At the r2SCAN+rVV10 level, monoclinic CaYAgSe3 (P21/m) shows an elastic constant (C46) of 3.3 GPa.

According to r²SCAN, orthorhombic ErAuAl (Pnma) has an interband ε2 (0.5 eV) of 50, an interband ε2 (0.75 eV) of 36, an interband ε2 (1 eV) of 34, an interband ε2 (1.25 eV) of 29, an interband ε2 (1.5 eV) of 22 and an interband ε2 (2 eV) of 18.

At the r2SCAN+U level, triclinic MgIn2VO6 (P1) shows an electron density of states mass of 1.6 m_e, an effective density of conduction states at 300 K of 4.9e+19 per cm³, a distance to the next conduction band of its spin of 0.32 eV, a distance to the conduction bottom of the other spin of 0.75 eV, a hole mass of 4.8 m_e and a hole density of states mass of 4.8 m_e.

According to r²SCAN, orthorhombic KBeAs (Pnma) has an electron density of states mass of 1.9 m_e, an effective density of conduction states at 300 K of 6.8e+19 per cm³, a distance to the next conduction band of 0.00 eV, a hole mass of 0.43 m_e, a hole density of states mass of 2.7 m_e and an effective density of valence states at 300 K of 1.1e+20 per cm³.

At the r²SCAN level, monoclinic RbTlHg2F8 (P2/m) shows an electron mass (at 23° from the normal to the bc plane) of 0.54 m_e, an electron mass (along b) of 0.80 m_e and an electron mass (at 10° from [10−1]) of 0.83 m_e.

Measurements on CuSeO3 (Pnma) find a saturation moment per atom of 0.16 μB (powder, SQUID magnetometry in 1 T). According to r²SCAN, orthorhombic CuSeO3 (Pbca) has a net moment of 0.00 μB/atom.

According to r²SCAN, tetragonal Sc2VPt9 (P4/mmm) has a mean spins with what they induce (V) of 0.95 μB.

According to r²SCAN, monoclinic RbGdP4O12 (P21/c) has a shear modulus of 35.8 GPa, a Young's modulus of 89.7 GPa, a Poisson ratio of 0.25, a density of 3.78 g/cm³, a hydrostatic bulk modulus of 58.7 GPa and a universal anisotropy index of 0.63.